Task: estimate the DFT-PBE result for SrBeSi in P63/mmc.
Answer: volume 22 Å³/atom

Task: estimate the DFT-r2SCAN result for BGeInO$_5$ in C2/c, No. 15.
Answer: volume 9 Å³/atom

Q: What does DFT-PBE give for cubic antiperovskite Ca$_3$OSn?
A: The volume is 23 Å³/atom.
When it is measured, the volume is 22.59 Å³/atom (diffraction).

Q: What does DFT-PBE give for Ca2PdPt in Fm-3m?
A: The volume is 22 Å³/atom.

Q: What does DFT-r2SCAN give for Hg$_4$NTi$_2$ in P$\bar{3}$m1, No. 164?
A: The volume is 18 Å³/atom.

Q: What does DFT-r2SCAN give for CuSiZr in Pnma, No. 62?
A: The volume is 15 Å³/atom.

Q: What does r2SCAN+rVV10 give for O$_{12}$Pb$_5$Sr$_2$ in C2/m, No. 12?
A: The volume is 17 Å³/atom.

Task: estimate the r2SCAN+rVV10 result for PbHfO4 in P2/c.
Answer: volume 13 Å³/atom